DFT results

With r²SCAN, we obtain for AgCoTi4 (#123) a density of states within about 0.2 eV of the Fermi level of 0.580 states/eV per atom, a spin polarisation near the Fermi level of 7.54 % and a largest spin moment on one atom of 1.175 μB.
With MACE-MPA-0 (machine-learned potential), we obtain for Cd5SSeTe3 (R3m) a bulk modulus of 37 GPa.
Calculations on Au2Pt2Mo (#164) with HSE yield a density of states within about 0.2 eV of the Fermi level of 0.565 states/eV per atom.
Calculations on PtDySi3 (#107) with LDA+U yield a density of states within about 0.2 eV of the Fermi level of 1.130 states/eV per atom, a spin polarisation near the Fermi level of -75.95 % and a largest spin moment on one atom of 4.282 μB.
Calculations on IrHfLiGe (#216) with GGA-PBEsol yield an elastic constant C44 of 107.4 GPa, a Poisson's ratio (Hill average) of 0.303, a longitudinal speed of sound in a polycrystal of 4.598 km/s, a transverse speed of sound in a polycrystal of 2.442 km/s and an elastic Debye temperature of 330.3 K.
Calculations on CuNiRhTi (#47) with GGA-PBEsol yield a lowest optical phonon at the zone centre (negative if imaginary) of 168.8 cm⁻¹.
With DD-r²SCANH, we obtain for AlGa4P4As (#44) (-1.6% biaxial strain in the (010) plane) a calculated band gap of 2.05 eV.
With rVV10, we obtain for Sn2Ti3S5Se5 (#156) a calculated band gap of 0.00 eV.
Calculations on calcium ferrite-type In2SrO4 with r²SCAN yield a volume of 13.3 Å³/atom. In experiments on In2SrO4 (Pnma), the volume is 13.10 Å³/atom (diffraction).
With GGA-PBEsol, we obtain for Al2Se5 (#87) a mean electronic relative permittivity of 10.21 and a long-wavelength refractive index (mean over directions) of 3.195.
With HSE, we obtain for IrW3 (#223) (on the lattice of Cr3Ir) a lowest optical phonon at the zone centre (negative if imaginary) of 139.2 cm⁻¹.
With PET-OMat-S (machine-learned potential), we obtain for MnGa2Se4 (I-4) (-2.4% biaxial strain in the (001) plane) an energy relative to the unstrained cell of 4.041 meV/atom and a mean in-plane stress, positive in tension of -1.082 GPa.